Computed values

Sc<sub>2</sub>GeHfO<sub>7</sub> (space group Cm) (+1% biaxial strain parallel to (001)) was studied in revTPSS, where its mean atomic volume equals 13.9 Å3/atom.
Sb<sub>2</sub>Te<sub>3</sub> (space group Pnma) (-1.2% uniaxial deformation along [001]) was studied in PBE+D3(BJ), where its a-axis length equals 12.57 Å, its unit cell dimension b equals 4.232 Å, its length of lattice vector c equals 11.87 Å, its ρ equals 6.586 g/cm3, its ⟨d<sub>NN</sub>⟩ equals 2.913 Å and its shortest bond length from Te to its first coordination sphere equals 2.858 Å. In experiments on unstrained Sb2Te3 (R-3m), the density is 6.5 g/cm³ (300 K).
wurtzite AlAs (space group P63mc) (on the lattice of GaAs) was studied in r2SCAN+rVV10, where its calculated band gap E<sub>g</sub> equals 2.06 eV. As measured, unstrained AlAs (zincblende, F-43m) has a band gap of 2.15 eV (300 K, indirect, excitonic gap, photoluminescence).
WTaS<sub>4</sub> (space group P-3m1) was studied in MACE-MPA-0 (machine-learned potential) (remark: doubtful: it includes the strain energy of another functional's geometry), where its formation enthalpy equals -0.90 eV atom⁻¹.
Within PBEsol, Ag6InSn (space group P4/mmm) is found to have a formation enthalpy of -0.05 eV atom⁻¹.
Within PBE, ZnZrF6 (space group Fm-3m) is found to have a polycrystalline Poisson's ratio ν (Hill average) of 0.336, a polycrystalline P-wave velocity of 5.953 km/s, a transverse elastic wave velocity in the polycrystal of 2.960 km/s and a Debye characteristic temperature from elastic data of 385.2 K.
Within PBE, SnCdTl<sub>2</sub>Te<sub>4</sub> (space group I-42m) (-1.5% uniaxial deformation along [110]) is found to have a strain averaged over the two transverse directions of 0.363 %.
V<sub>2</sub>NbTaO<sub>10</sub> (space group Pm) was studied in PW91 (remark: doubtful), where its average electron effective mass equals 1.41 m₀.
YGa2AlN4 (space group P2/m) was studied in LDA, where its bulk modulus B equals 193 GPa.
As<sub>3</sub>N<sub>5</sub> (space group Imm2) (-1.2% biaxial strain parallel to (100)) was studied in r2SCAN+rVV10, where its mean atomic volume equals 10.9 Å3/atom.
Within LDA (VWN), a sheet of PtSe<sub>2</sub> (in-plane uniaxial ε = +1%, ⊥ shortest lattice translation) (remark: doubtful) is found to have an average electron effective mass of 0.28 m₀.
Zn<sub>2</sub>Cd<sub>3</sub>S<sub>3</sub>Se<sub>2</sub> (space group Cm) was studied in PBEsol, where its shortest bond length from Se to its first coordination sphere equals 2.433 Å and its distance from Se to its farthest first-shell neighbor equals 2.627 Å.
CdK<sub>4</sub>P<sub>2</sub> (space group R-3m) (+1% uniaxial deformation along [0001]) was studied in LDA, where its mean atomic volume equals 33.4 Å3/atom.
Within PBEsol, CuAg (space group P3m1) is found to have a mean atomic volume of 14.2 Å3/atom.
GeSiO<sub>4</sub> (space group P2<sub>1</sub>/c) (-1.2% biaxial strain parallel to (010)) was studied in PET-MAD-S 1.6 (machine-learned potential), where its strain energy per atom equals 3.855 meV per atom and its mean in-plane stress σ<sub>∥</sub> (positive = tensile) equals -6.051 GPa.
Cd<sub>2</sub>MgSTe<sub>2</sub> (space group Imm2) (+2% biaxial strain parallel to (100)) was studied in PBE, where its frequency of the lowest Γ-point optical mode (negative values denote imaginary frequencies) equals 36.67 cm-1.
Ge<sub>3</sub>Si<sub>7</sub> (space group Cm) was studied in GFN1-xTB (tight binding), where its mean atomic volume equals 22.6 Å3/atom.
6R-CaSi2 (space group R-3m) was studied in LAK, where its formation enthalpy equals -0.34 eV atom⁻¹. As measured, it has a formation enthalpy of -151 kJ/mol, or -0.522 eV/atom (C12, 298 K).
AlB<sub>7</sub>N<sub>8</sub> (space group Cm) was studied in PBE+D3(BJ), where its a-axis length equals 14.52 Å, its unit cell dimension b equals 2.564 Å, its length of lattice vector c equals 8.808 Å, its ρ equals 2.415 g/cm3, its ⟨d<sub>NN</sub>⟩ equals 1.463 Å and its conventional unit cell angle β equals 115.8 deg.
Within PBE, L12 Pt<sub>3</sub>Mn (space group Pm-3m) is found to have a ρ of 17.55 g/cm3, a ⟨d<sub>NN</sub>⟩ of 2.777 Å, an a-axis length of 3.927 Å and a mean Pt-site bond distance (CN = 12) of 2.777 Å. When it is measured, a = 3.89 Å.
Within PBEsol, beta-SbO<sub>2</sub> (remark: without LO-TO splitting) is found to have a highest optical phonon frequency at Γ of 756 cm-1.
In<sub>2</sub>CO (space group P3m1) was studied in SevenNet-l3i5 (machine-learned potential), where its Hill-averaged shear modulus G<sub>H</sub> equals 37.04 GPa, its Young's modulus (Voigt–Reuss–Hill average) equals 98.28 GPa, its C11 equals 172.7 GPa, its C12 equals 87.30 GPa, its C13 equals 73.84 GPa and its C33 equals 92.67 GPa.
elpasolite Cs2LiYCl6 (space group Fm-3m) (at 6 GPa) was studied in LDA, where its mean atomic volume equals 22.7 Å3/atom. Experiment gives Cs2LiYCl6 (Fm-3m) at ambient pressure a volume of 28.82 Å³/atom (diffraction).
Ti<sub>2</sub>SrBaO<sub>6</sub> (space group Cm) (+1.5% biaxial strain parallel to (001)) was studied in rigid-ion Morse (force field) (remark: doubtful), where its strain energy per atom equals 3.858 meV per atom and its mean in-plane stress σ<sub>∥</sub> (positive = tensile) equals 3.238 GPa.